LAK run on Zr3ON (R32) (remark: doubtful: it includes the strain energy of another functional's geometry) finished: ΔEf = -1.9 eV per atom
r2SCAN meta-GGA run on ordered Mg0.5Cd0.5Se0.75Te0.25 (Pm) finished: ΔEf = -1.0 eV per atom
r2SCAN meta-GGA run on VTiN (P3m1) finished: ΔEf = -1.3 eV per atom
PET-OMAD-S (machine-learned potential) run on BaSr2Cu (P4mm) finished: ΔEf = 0.1 eV per atom
DFT-LDA run on PbSbO2Br (Cmcm) finished: ΔEf = -1.4 eV per atom
r2SCAN+SOC run on Zn2HgCd3Se6 (Cm) finished: ΔEf = -0.7 eV per atom
DFT (PBEsol) run on ordered AlP0.2As0.8 (R3m) finished: ΔEf = -0.5 eV per atom
HSE06 hybrid DFT run on Zn3La (P63/mmc) (remark: doubtful: it includes the strain energy of another functional's geometry) finished: ΔEf = -0.3 eV per atom
PET-OMAD-S (machine-learned potential) run on Ga2Al2N3Sb (Cmm2) finished: ΔEf = -0.3 eV per atom
HSE06 hybrid DFT run on RhV2C (R-3m) (remark: doubtful: it includes the strain energy of another functional's geometry) finished: ΔEf = -0.6 eV per atom
r2SCAN meta-GGA run on Mo3PtGeSi3 (P4mm) finished: ΔEf = -0.1 eV per atom
r2SCAN+D3(BJ) run on ZnBaAsI (R-3m) finished: ΔEf = -1.3 eV per atom
r2SCAN meta-GGA run on Al3FeMn2 (P4/mmm) (remark: doubtful: it relaxed to a cell whose proportions differ from the given one's by over 8%) finished: ΔEf = -0.3 eV per atom
HSE06 hybrid DFT run on GaW3 (Pm-3n) (remark: doubtful: it includes the strain energy of another functional's geometry) finished: ΔEf = 0.1 eV per atom
PET-OMAD-S (machine-learned potential) run on ordered Sc0.6In0.2Al0.2N (Imm2) finished: ΔEf = -1.4 eV per atom
r2SCAN meta-GGA run on CaO (F-43m) finished: ΔEf = -3.0 eV per atom; vs measured: CaO (Fm-3m): formation enthalpy -635 kJ/mol, or -3.29 eV/atom (298 K, Kubaschewski thermochemical tables)